Li5SbO (space group F-43m) by MACE-MPA-0 (machine-learned potential) → C11 55.30 GPa, C12 14.61 GPa, C44 -6.84 GPa
NiCoSi (space group F-43m) by r²SCAN (remark: doubtful) → C11 200.9 GPa, C12 220.9 GPa, C44 -155.0 GPa
ZrAl2BaO6 (space group P4/mmm) by rigid-ion Morse (force field) → C11 230.0 GPa, C12 232.2 GPa, C13 137.8 GPa, C33 315.4 GPa, C44 106.5 GPa
ordered TaGe0.5Sn0.5 (space group P3m1) by GGA-PBEsol (remark: doubtful: the cell is unstable against strain in DFT) → C11 80.47 GPa, C12 105.2 GPa, C13 86.92 GPa, C33 292.6 GPa, C44 19.41 GPa
AuLi4F5 (space group R-3m) by PET-MAD-S 1.6 (machine-learned potential) → C11 92.29 GPa, C12 90.59 GPa, C13 34.30 GPa, C33 170.1 GPa, C44 -1954 GPa
HfSiC2 (space group R3m) by GGA-PBE → C11 284.2 GPa, C12 89.75 GPa, C13 94.15 GPa, C33 361.1 GPa, C44 -2.27 GPa
rock salt SnS by GGA-PBEsol (remark: doubtful) → C11 155.3 GPa, C12 14.41 GPa, Poisson's ratio (Voigt–Reuss–Hill average) 0.271, polycrystalline longitudinal elastic wave velocity v_l 4.467 km s⁻¹; vs lab value: SnS (Pnma): Poisson's ratio = 0.251 (polycrystal, 97% dense, ultrasonic longitudinal and transverse speeds), longitudinal speed of sound = 3715 m/s (ultrasonic pulse echo)
Au (space group Fm-3m) by GGA-PBEsol (remark: doubtful) → C11 193.9 GPa, C12 165.7 GPa, Poisson's ratio (Voigt–Reuss–Hill average) 0.430, polycrystalline longitudinal elastic wave velocity v_l 3.321 km s⁻¹; vs lab value: C11 = 186 GPa (fcc), C12 = 163.1 GPa (fcc, 298 K), Poisson's ratio = 0.423 (polycrystal, drawn rod, static lateral contraction), longitudinal speed of sound = 3.24 km/s (polycrystal, 295 K)
NiRuSi3 (space group I4mm) by PET-OMat-S (machine-learned potential) → C11 141.9 GPa, C12 222.2 GPa, C13 107.8 GPa, C33 270.2 GPa, C44 40.28 GPa
Sn2Cu3Co3 (space group R-3m) by SevenNet-l3i5 (machine-learned potential) → C11 240.3 GPa, C12 156.6 GPa, C13 115.2 GPa, C33 273.9 GPa, C44 14.80 GPa
SnPbSrBaO6 (space group P3m1) by MACE-MPA-0 (machine-learned potential) → C11 43.14 GPa, C12 4.71 GPa, C13 -23.91 GPa, C33 175.5 GPa, C44 -26.38 GPa
Ag3KO2 (space group P-3m1) by MACE-MPA-0 (machine-learned potential) → C11 37.32 GPa, C12 23.88 GPa, C13 10.01 GPa, C33 14.99 GPa, C44 5.71 GPa
InBN2 (space group R3m) by PET-OMat-S (machine-learned potential) → C11 -9470 GPa, C12 9800 GPa, C13 95.18 GPa, C33 543.3 GPa, C44 -342.4 GPa
face-centered cubic Ni by GGA-PBEsol (remark: doubtful) → C11 309.5 GPa; vs lab value: C11 = 250 GPa (single crystal, 298 K, demagnetised)
WMgO4 (space group I4_1/amd) by MACE-MPA-0 (machine-learned potential) → C11 53.86 GPa, C12 207.4 GPa, C13 70.13 GPa, C33 95.82 GPa, C44 -35.34 GPa
Pt2CoFe (space group Fm-3m) by MACE-MPA-0 (machine-learned potential) (remark: not the ground state) → C11 109.4 GPa, C12 247.0 GPa, C44 122.8 GPa